First-principles data

B2 YRh (space group Pm-3m, no. 221) by LDA+SOC => theoretical bandgap energy 0.00 eV
K3AuC4N4 (space group R3c, no. 161) by PBEsol (remark: without LO-TO splitting) => ω_max(Γ) 2098 cm⁻¹
Ga3Al2N2Sb3 (space group I-4m2, no. 119) by PET-MAD-S 1.6 (machine-learned potential) (remark: without LO-TO splitting) => ω_max(Γ) 468 cm⁻¹
calcium niobium oxide (Ca3Nb2O8) (space group C2/m, no. 12) by PBEsol => εs 18.3 [experimental value: Ca3Nb2O8 (phase not stated): static permittivity = 38 (ceramic, at 5.9 GHz)]
CsVSSe2 (space group P-1) by LDA => atomic volume 26.7 Å3/atom
LiIBr2 (space group P63/mmc, no. 194) by HSE06 => heat of formation -0.91 eV/atom
gallium aluminum nitride (GaAl2N3) (space group P4/nmm, no. 129), +2.4% (110) biaxial strain by PBEsol => E(ε) − E(0) 12.04 meV atom⁻¹, average in-plane stress (tensile positive) 8.882 GPa
NaGeP (space group P3m1, no. 156) by M06-2X => theoretical bandgap energy 3.22 eV
intermetallic Cr2In (space group I4/mmm, no. 139) by r²SCAN => heat of formation 0.44 eV/atom
Ca2Pb (space group Fm-3m) by optB86b-vdW => lowest optical phonon frequency at Γ (imaginary shown as negative) 127.8 cm⁻¹
Pt3Ag (space group C2/m) by r²SCAN => atomic volume 15.6 Å3/atom [experimental value: Pt3Ag (Pm-3m): volume = 14.83 Å³/atom (diffraction)]
ordered Cd0.25Zn0.75Se0.75Te0.25 (space group Pmm2, no. 25), uniaxial strain ε = +2.4% along [010] by PET-OMat-S (machine-learned potential) => lowest optical phonon frequency at Γ (imaginary shown as negative) 46.13 cm⁻¹
lead tin selenide (PbSnSe2) (space group Pmmn, no. 59) by PBEsol (remark: without LO-TO splitting) => ω_max(Γ) 138 cm⁻¹
Ca4TeSeF4 (space group Cmmm, no. 65) by r2SCAN+D3(BJ) (remark: doubtful) => electron band mass 1.42 mₑ
ordered Ba0.5Sr0.25Ca0.25S (space group Cmmm, no. 65) by vdW-DF-C09 => mixing energy relative to Sr3CaS4 and Ba3CaS4 in the Cmmm structure 40.15 meV atom⁻¹
calcium indium bismuth antimonide (CaIn4BiSb) (space group Cm, no. 8) by BLYP (remark: doubtful: it includes the strain energy of another functional's geometry) => heat of formation -0.09 eV/atom
Ba3B2Sn3O12 (space group P-62m, no. 189) by r²SCAN => lowest optical phonon frequency at Γ (imaginary shown as negative) 60.02 cm⁻¹, mean high-frequency relative permittivity 3.562, long-wavelength index of refraction (isotropic average) 1.887, ne − no -0.013
CsCl-type VRu, +1% (110) biaxial strain by GW (G0W0 from PBE) => theoretical bandgap energy 0.00 eV [experimental value: unstrained VRu (CsCl type, Pm-3m): band gap = 0 eV (a metal, no gap)]
intermetallic WRh4 (space group I4/mmm, no. 139) by HSE06 => atomic volume 14.0 Å3/atom
intermetallic CaZn2GaAl (space group C2, no. 5) by BEEF-vdW => average DOS within approximately ±0.4 eV of the Fermi level 0.356 states/eV per atom
molybdenum tantalum carbide (Mo2Ta2C3) (space group C2/m, no. 12) by PET-OMat-S (machine-learned potential) (remark: without LO-TO splitting) => ω_max(Γ) 700 cm⁻¹
platinum digermanide (space group Pnnm, no. 58) by r2SCAN-L => average DOS within approximately ±0.2 eV of the Fermi level 0.381 states/eV per atom
Au3Si (space group Pm-3m) by r2SCAN+rVV10 => theoretical bandgap energy 0.00 eV
CuInSSe (space group Cc, no. 9) by PET-OMAD-S (machine-learned potential) => atomic volume 22.3 Å3/atom